Calculated properties

Calculations on In2Ga4SeS5 (Cm) (+5.4% shear strain between [010] and [100]) with evGW@r²SCAN yield a computed band gap of 2.47 eV. Calculations on Ta2Nb2MoP5 (P-6m2) (P-6m2 order with 13% unlike pairs) with GGA-PBEsol yield a computed band gap of 0.00 eV. With HSE06 hybrid DFT, we obtain for monoclinic Mg3Al2SiO8 (Cm) a computed band gap of 5.34 eV. Calculations on monoclinic C3H3BrN2S3 (P21/m) (-0.5% biaxial strain in the (001) plane) with HSE06+D3(BJ) yield a computed band gap of 2.23 eV. With HSE06 hybrid DFT, we obtain for Ge3Sn2SeTe4 (Imm2) (+3% biaxial strain in the (001) plane, other dimensions held) a computed band gap of 0.45 eV. With HSE06+D3(BJ), we obtain for VOBr2 (Immm) (spins alternating (110) planes) a computed band gap of 1.64 eV. Calculations on tetragonal MnGaSn (I4/mmm) (no spin) with r2SCAN meta-GGA yield a computed band gap of 0.00 eV. Calculations on LiTiRhSn (F-43m) (on the lattice of LiZrRhSn) with M06-SX yield a computed band gap of 1.57 eV. Calculations on trigonal ordered In0.125Ga0.875Se0.875S0.125 (P3m1) (at 4.5 GPa) with HSE06@PBE yield a computed band gap of 1.43 eV. With HSE06 hybrid DFT, we obtain for orthorhombic ordered Si0.5Ge0.4Sn0.1 (Imm2) (at 2 GPa) a computed band gap of 0.63 eV. Calculations on Sc9Al3N2 (P-3m1) (at 4 GPa) with GGA-PBEsol yield a computed band gap of 0.00 eV. With GGA-PBEsol, we obtain for In3Al2BAs6 (P3m1) (on the lattice of In3Al2BP6) a computed band gap of 0.00 eV. With HSE06 hybrid DFT, we obtain for Y3Ni3Cd2N2 (R-3m) a computed band gap of 0.00 eV. Calculations on triclinic ordered Zn0.2Cd0.8S0.8Se0.2 (P1) (-1.5% uniaxial strain along [010]) with HSE06 hybrid DFT yield a computed band gap of 2.10 eV. With HSE06+D3, we obtain for monoclinic Hf3S5Se (Cm) (+2.25% shear strain between [010] and [100]) a computed band gap of 1.66 eV. In experiments on unstrained Hf3S5Se (alloy, P-3m1), the band gap is 1.73 eV (300 K, optical absorption edge). Calculations on Mg2In4AlZnSn4 (I222) (-0.5% biaxial strain in the (010) plane) with HSE06 hybrid DFT yield a computed band gap of 0.00 eV. Calculations on monoclinic ordered MgHf0.5Zr0.5N2 (P2/m) (+2% biaxial strain in the (001) plane, other dimensions held) with HSE06 hybrid DFT yield a computed band gap of 2.09 eV. Calculations on T′-La2CuO4 (I4/mmm) (+5.4% shear strain between [001] and [110]) with mBEEF yield a computed band gap of 0.00 eV. With r2SCAN meta-GGA, we obtain for rhombohedral Ga4AlN2As3 (R3m) (at 5 GPa) a computed band gap of 0.00 eV. Calculations on Cs4Ag2AsBi (Amm2) with mBJ yield a computed band gap of 1.61 eV. Calculations on Mn6NiBi2 (P-62m) (-1% biaxial strain in the (10-10) plane) with rev-vdW-DF2 yield a computed band gap of 0.00 eV. Calculations on trigonal CaCu2Se2 (P-3m1) with revM06 yield a computed band gap of 3.68 eV. Calculations on hexagonal W3Co2Cu3 (P-62m) with BLYP yield a computed band gap of 0.00 eV. Calculations on cubic Mo6RhPd (Pm-3) with optB88-vdW yield a computed band gap of 0.00 eV. With DFT-LDA, we obtain for tetragonal Ga5As2Bi3 (I-4m2) a computed band gap of 0.00 eV. Calculations on Zr2C3 (Cmcm) (on the lattice of Zr2B3) with vdW-DF3-opt1 yield a computed band gap of 0.00 eV. With GGA-PBEsol, we obtain for rhombohedral Pd2Te3 (R-3m) a computed band gap of 0.00 eV. With HSE06@PBE, we obtain for Ga3AlN4 (P3m1) (+0.8% uniaxial strain along [0001]) a computed band gap of 3.50 eV. As measured, Ga3AlN4 (alloy, P63mc) has a band gap of 3.95 eV (film, 106 nm, 300 K, spectroscopic ellipsometry). Calculations on tetragonal ordered Sc0.6Ga0.4N (I-4m2) (-1.2% biaxial strain in the (001) plane) with r2SCAN meta-GGA yield a computed band gap of 2.35 eV. Calculations on monoclinic Nb2NiAs (P21/m) with HSE06 hybrid DFT yield a computed band gap of 0.00 eV. Calculations on hexagonal TaTi3Se6Te2 (P-6m2) (on the lattice of TaMo3Se6Te2) with HSE06+D3(BJ) yield a computed band gap of 0.00 eV. With DFT-LDA, we obtain for monoclinic PdNi3 (C2/m) (spins ferromagnetic) a computed band gap of 0.00 eV.